tetragonal Ti2RuNi2Si5 (I4mm, No. 107), I4mm atomic arrangement with 69% mixed pairs
functional: PBEsol
density of states within about 0.4 eV of the Fermi energy: 0.492 states/eV per atom
Hill-averaged shear modulus G_H: 48.84 GPa
VRH-averaged elastic modulus E: 134.2 GPa
highest Γ-point phonon frequency of the simulation cell: 406.8 cm^-1
configurational energy (P4/mmm ordering taken as zero): 9.279 meV per atom
Poisson's ratio (Voigt–Reuss–Hill average): 0.373

monoclinic Ru2MoAl7Co (Cm, No. 8)
functional: PBEsol
density of states within about 0.4 eV of the Fermi energy: 0.529 states/eV per atom
spin polarization P close to the Fermi level: -33.62 %
Hill-averaged shear modulus G_H: 69.92 GPa
VRH-averaged elastic modulus E: 183.2 GPa
maximum site-projected spin moment: 1.099 μB
Poisson's ratio (Voigt–Reuss–Hill average): 0.310

orthorhombic Pb2Bi2S7 (Imma, No. 74)
functional: GAM
remark: doubtful
density of states within about 0.4 eV of the Fermi energy: 0.288 states/eV per atom

trigonal ordered TiMoS0.5Se3.5 (P3m1, No. 156)
functional: r²SCAN+D3(BJ)
density of states within about 0.4 eV of the Fermi energy: 0.255 states/eV per atom

trigonal NiGe4 (P3121, No. 152), (0001) in-plane biaxial strain of +1%
functional: r2SCAN
density of states within about 0.4 eV of the Fermi energy: 0.362 states/eV per atom
ΔE vs. the undeformed cell: 1.676 meV per atom
average in-plane normal stress (+ tensile, − compressive): 1.813 GPa

orthorhombic Zr3Ni4Si3Ge (Imm2, No. 44), (001) in-plane biaxial strain of -1%
functional: PBEsol
density of states within about 0.4 eV of the Fermi energy: 0.404 states/eV per atom
ΔE vs. the undeformed cell: 3.373 meV per atom
average in-plane normal stress (+ tensile, − compressive): -3.758 GPa

Zr3Ti3C2N4 (Pmm2)
functional: PBEsol
density of states within about 0.4 eV of the Fermi energy: 0.329 states/eV per atom

monoclinic ordered Sr0.5Ca1.5RuGa (Cm, No. 8)
functional: PBEsol
density of states within about 0.4 eV of the Fermi energy: 0.677 states/eV per atom

triclinic NbPtAg3Pd (P1, No. 1)
functional: r²SCAN-L
density of states within about 0.4 eV of the Fermi energy: 0.622 states/eV per atom

orthorhombic BaCa2Zn11 (Immm, No. 71), +1.12% shear deformation between [001] and [100]
functional: r2SCAN
density of states within about 0.4 eV of the Fermi energy: 0.329 states/eV per atom
ΔE vs. the undeformed cell: 0.180 meV per atom
τ: 0.268 GPa

rhombohedral VMnCo4Ga2 (R-3m, No. 166), R-3m atomic arrangement with 100% mixed pairs
functional: PBEsol
density of states within about 0.4 eV of the Fermi energy: 0.575 states/eV per atom
spin polarization P close to the Fermi level: 56.59 %
maximum site-projected spin moment: 2.944 μB

tetragonal CuAuLi8 (I41/a, No. 88), (001) in-plane biaxial strain of -1%
functional: optPBE-vdW
density of states within about 0.4 eV of the Fermi energy: 0.370 states/eV per atom

tetragonal Ta3HfO8 (I4/mmm, No. 139)
functional: r²SCAN+D3(BJ)-ATM
density of states within about 0.4 eV of the Fermi energy: 0.925 states/eV per atom

monoclinic Hf2CrSi2 (C2/m, No. 12), treated as non-magnetic
functional: PBEsol
density of states within about 0.4 eV of the Fermi energy: 0.741 states/eV per atom
energy relative to the FM-initialized state: 30.30 meV per Cr atom

tetragonal Cu9Cd2Ge (P4/mmm, No. 123)
functional: PBEsol
density of states within about 0.4 eV of the Fermi energy: 0.273 states/eV per atom

tetragonal ordered Ba0.5Sr0.5Co2P4 (P4/mmm, No. 123), under an applied pressure of 12 GPa
functional: PBEsol
density of states within about 0.4 eV of the Fermi energy: 0.525 states/eV per atom

Au7Cu2In2 (Immm), -1.5% biaxial strain in the (001) plane
functional: PBEsol
density of states within about 0.4 eV of the Fermi energy: 0.306 states/eV per atom
ΔE vs. the undeformed cell: 4.080 meV per atom
average in-plane normal stress (+ tensile, − compressive): -2.327 GPa

tetragonal Gd2Cu2S5 (P42/m, No. 84)
functional: PBEsol+U+SOC
density of states within about 0.4 eV of the Fermi energy: 0.305 states/eV per atom
maximum site-projected spin moment: 6.823 μB
largest orbital moment magnitude on any atom: 0.008 μB

orthorhombic In2CrTeO8 (Cmmm, No. 65)
functional: SOGGA11
density of states within about 0.4 eV of the Fermi energy: 0.198 states/eV per atom
spin polarization P close to the Fermi level: 97.94 %
maximum site-projected spin moment: 1.995 μB

Sn3Pt2Te10 (P-3m1)
functional: BEEF-vdW
density of states within about 0.4 eV of the Fermi energy: 0.423 states/eV per atom

tetragonal CuPTe3 (P42/mnm, No. 136)
functional: HSE06
density of states within about 0.4 eV of the Fermi energy: 0.347 states/eV per atom

tetragonal Co3B (I-42m, No. 121)
functional: PBEsol
density of states within about 0.4 eV of the Fermi energy: 1.081 states/eV per atom
spin polarization P close to the Fermi level: -48.36 %
maximum site-projected spin moment: 1.302 μB
experiment: Co3B (Pnma): ordered moment = 1.116 μB (for Co, saturation magnetization)

monoclinic C16H8Br8GaS4Se8 (C2/c, No. 15), +1% strain applied along the [001] axis
functional: r²SCAN+D3(BJ)
density of states within about 0.4 eV of the Fermi energy: 0.068 states/eV per atom

tetragonal ordered Hf0.5Ti0.5Pd3 (P4/mmm, No. 123)
functional: LDA
remark: doubtful: the average over energy may be far from the value at the Fermi level itself, and can even change the other way
density of states within about 0.4 eV of the Fermi energy: 0.699 states/eV per atom

monoclinic Ba3HfZr2As6 (C2/m, No. 12)
functional: BEEF-vdW
density of states within about 0.4 eV of the Fermi energy: 0.210 states/eV per atom

Ca3Sc2O7 (I4/mmm), on the lattice of Ba3Sc2O7
functional: WC
remark: doubtful: the average over energy may be far from the value at the Fermi level itself, and can even change the other way
density of states within about 0.4 eV of the Fermi energy: 0.955 states/eV per atom

Hf2Co3Si (P63/mmc)
functional: HSE06
density of states within about 0.4 eV of the Fermi energy: 0.453 states/eV per atom
Hill-averaged shear modulus G_H: 94.15 GPa
VRH-averaged elastic modulus E: 245.0 GPa
single-crystal elastic constant C11: 384.4 GPa
single-crystal elastic constant C12: 81.83 GPa
single-crystal elastic constant C13: 130.4 GPa

rhombohedral Pt3PdSe8 (R-3m, No. 166), +5.4% shear deformation between [11-20] and [0001]
functional: r2SCAN
density of states within about 0.4 eV of the Fermi energy: 0.135 states/eV per atom

trigonal TiWAl10 (P312, No. 149), (0001) in-plane biaxial strain of +0.5%
functional: rVV10
density of states within about 0.4 eV of the Fermi energy: 0.511 states/eV per atom
spin polarization P close to the Fermi level: -1.01 %

monoclinic Sc6Co3AsP2 (C2, No. 5), under an applied pressure of 5 GPa
functional: HSE06
density of states within about 0.4 eV of the Fermi energy: 0.371 states/eV per atom

Ti3B2O (Immm)
functional: r2SCAN
density of states within about 0.4 eV of the Fermi energy: 0.224 states/eV per atom
configurational energy (C2/m ordering taken as zero): -23.79 meV per atom

orthorhombic U3O8 (Cmmm, No. 65), optimized from a Cmmm geometry
functional: BEEF-vdW
remark: doubtful
density of states within about 0.4 eV of the Fermi energy: 0.490 states/eV per atom
spin polarization P close to the Fermi level: 92.06 %